PET-MAD-S 1.6 (machine-learned potential) run on γ-magnesium orthosilicate, ε_biax = -0.8% in the (001) plane finished: lattice thermal conductivity (κxx + κyy + κzz)/3 at room temperature = 33.26 W/m-K, in-plane (⊥ c) lattice thermal conductivity at room temperature = 33.77 W/m-K, lattice thermal conductivity κL along c at room temperature = 32.24 W/m-K, direction-averaged lattice contribution to the thermal conductivity at room temperature with every element isotopically pure = 34.28 W/m-K; vs observed: unstrained Mg2SiO4 (forsterite, Pnma): thermal conductivity 3.3 W/(m K) (ceramic)
PET-OMat-S+D3(BJ) (machine-learned potential) run on aluminum arsenide (AlAs) finished: lattice thermal conductivity (κxx + κyy + κzz)/3 at room temperature = 76.17 W/m-K, direction-averaged lattice contribution to the thermal conductivity at room temperature with every element isotopically pure = 76.17 W/m-K; vs observed: thermal conductivity 91 W/(m K) (300 K, handbook value)